compound & symmetry & case & functional & result & measured \\
\hline
CuGe$_2$Hf (112) surface & P4/nmm & - & learned potential, on a structure that it relaxed and DFT didn't & E$_{ads}$(H) from an ML potential on its own relaxed geometry without DFT relaxation -0.55 eV; MLIP adsorption energy of CH$_3$ at the MLIP-relaxed geometry, without DFT relaxation 0.40 eV; H adsorption energy minus CH$_3$ adsorption energy from a machine-learned potential (geometry optimised with that potential, not DFT) -0.94 eV & - \\
B2SeS2 & I41md & - & r2SCAN+rVV10 & average volume per atom 15.7 Å3/atom & - \\
CHg$_2$Ti$_2$ & P$\bar{3}$m1 & face: (0 0 1) & r2SCAN, with faces that a learned potential relaxed and DFT didn't & E$_f$ (5 nm NP, from slabs relaxed by MLIP, not DFT) -0.348 eV atom⁻¹ & - \\
ZnGe3AsF & Imma & - & HSE06 hybrid DFT & theoretical E$_g$ 0.38 eV & - \\
NV⁻ in diamond with side Si at (+1, +1, 0)% strain, 0.56% ¹³C and 10% ²⁹Si & - & - & PBE (216 sites) and PyCCE & contact hyperfine parameter a for ¹³C on site C1 123 MHz; number of nuclear memories per center 0.277; Ramsey dephasing time 3.36 µs; spin-echo decoherence time T2 1.77 ms & - \\
Si: silicon with 2 O and 2 P added, and 2 Si removed, in charge state +1, structure 06bcbe & - & - & PBEsol & energy change from the start -2.36 eV & - \\
Cu$_2$O$_4$SiTl$_2$ (100) surface & C2/c & - & r2SCAN+rVV10 & semilocal ionization energy 4.62 eV; electron affinity E$_{ea}$ calculated with a semilocal XC functional 2.65 eV & - \\
H$_4$Li$_3$Na & Cmmm & - & r2SCAN meta-GGA & D$_{calc}$ 1.04 g/cc; energy above the convex hull of competing phases 43 meV/atom; cohesive energy 2.27 eV atom⁻¹ & - \\
ilmenite magnesium metatitanate & - & - & r2SCAN meta-GGA & average volume per atom 10.2 Å3/atom & volume 10.26 Å³/atom (diffraction) \\
Cl$_4$MgPd & P$\bar{1}$ & - & r2SCAN meta-GGA & D$_{calc}$ 3.39 g/cc; energy above the convex hull of competing phases 117 meV/atom; cohesive energy 3.13 eV atom⁻¹ & - \\
HfO2: monoclinic HfO2 with 1 N and 1 H added, structure 05db5f & - & - & r2SCAN meta-GGA & energy change from the start -1.37 eV & - \\
ATO-type AlAsO4 with Si and a proton & - & - & PBE-D3 & NH$_3$ binding strength 135 kJ/mol; PH$_3$ binding strength 67.7 kJ/mol; D$_{calc}$ 2.50 g/cc; limiting pore aperture 4.3 Å & - \\
Br$_6$K$_8$O & Fm$\bar{3}$m & - & r2SCAN meta-GGA & formation energy -1.82 eV atom⁻¹ & - \\
ScW$_6$Zr$_2$ (0001) surface & P$\bar{3}$m1 & another termination & DFT (PBE) & work function φ 2.99 eV & - \\
YPtSb & F-43m & - & r2SCAN meta-GGA & D$_{calc}$ 9.44 g/cc; energy above the convex hull of competing phases -173 meV/atom; cohesive energy 5.47 eV atom⁻¹ & - \\
Na$_2$O$_6$SiTe & R3 & - & HSE06 hybrid DFT & theoretical smallest valence-to-conduction band separation at the same k-point 5.40 eV & - \\